Calculated properties

DFT-PBEsol gives tetragonal CoMnLa₂Si₂ (space group P4̄m2) (+3.6% strain applied along the [110] axis) a V/N of 19.6 Å3/atom. CHGNet 0.3.0 (machine-learned potential) predicts that tetragonal TaBe₁₂ (space group I4/mmm) (+4.5% equibiaxial strain in (100)) has a V/N of 9.2 Å3/atom. DFT-PBE predicts that tetragonal ordered Zr₀.₂₅Hf₀.₇₅O₂ (space group I4̄2d) has a V/N of 14.4 Å3/atom. DFT-r2SCAN gives orthorhombic ordered Ta₁.₅Nb₁.₅Al₂ (space group Amm2) a V/N of 16.9 Å3/atom. MACE-MPA-0 (machine-learned potential) predicts that TaNiSi2 (space group I4/mmm) (at 5 GPa) has a V/N of 13.2 Å3/atom. DFT-r2SCAN gives Nb4CN2 (space group I4/mmm) (+0.75% biaxial strain in the (001) plane) a V/N of 12.3 Å3/atom. SevenNet-l3i5 (machine-learned potential) gives monoclinic Au₃Li₂F₆ (space group C2/m) a V/N of 14.3 Å3/atom. rev-vdW-DF2 gives hexagonal Pt₂MoTaSe₈ (space group P6̄m2) (-1.6% strain applied along the [11̄00] axis) a V/N of 21.1 Å3/atom. SevenNet-0 (machine-learned potential) predicts that rhombohedral Hg₃Mg₃BeS₇ (space group R3m) has a V/N of 23.4 Å3/atom. DFT-PBE predicts that tetragonal ordered SrHf₀.₅Ti₀.₅O₃ (space group P4/mmm) (+4.5% equibiaxial strain in (110)) has a V/N of 14.1 Å3/atom. DFT-PBEsol gives monoclinic NbTa₅C₃ (space group Cm) (-1% equibiaxial strain in (100)) a V/N of 13.5 Å3/atom. vdW-DF gives monoclinic ordered Cd₀.₅Zn₀.₅Se₀.₇₅Te₀.₂₅ (space group Pm) a V/N of 30.2 Å3/atom. PW91 gives α-cristobalite-like CO₂ a V/N of 7.8 Å3/atom. When CO2 (Pa-3) is measured, the volume is 14.82 Å³/atom (150 K, diffraction). PET-MAD-S 1.6 (machine-learned potential) predicts that hexagonal LiK₂As (space group P6₃/mmc) has a V/N of 29.7 Å3/atom. SevenNet-l3i5 (machine-learned potential) gives monoclinic Ni₂PtIrSi₄ (space group Pm) a V/N of 13.7 Å3/atom. DFT-PBE predicts that monoclinic ordered W₀.₇₅Mo₀.₂₅Ge₀.₅Si₁.₅ (space group C2/m) (-2% equibiaxial strain in (100)) has a V/N of 13.6 Å3/atom. DFT-PBE gives tetragonal SnK₂Br₆ a V/N of 35.5 Å3/atom. DFT-r2SCAN predicts that monoclinic ZrSi₃C₂Ge₂ (space group Pm) has a V/N of 16.4 Å3/atom. DFT-PBEsol gives LaTaO4 (space group P2/c) a V/N of 13.5 Å3/atom. Experiment gives LaTaO4 (Cmc21) a volume of 13.61 Å³/atom (diffraction). DFT-PBE gives tetragonal SnHfSi₂O₈ (space group I4̄m2) a V/N of 11.0 Å3/atom. DFT-PBE gives rhombohedral ordered Na₀.₅Li₀.₅Cl₀.₅Br₀.₅ (space group R3m) (-2.25% strain applied along the [0001] axis) a V/N of 21.8 Å3/atom. DFT (LDA) gives hexagonal AlBP₂ (space group P6̄m2) a V/N of 19.5 Å3/atom. PET-OMat-S (machine-learned potential) predicts that monoclinic ordered Sn₀.₁₂₅Si₀.₈₇₅ (space group Pm) (+1.5% equibiaxial strain in (100)) has a V/N of 22.6 Å3/atom. DFT-PBE gives rhombohedral GaAlMg₃O₆ (space group R3m) a V/N of 11.4 Å3/atom.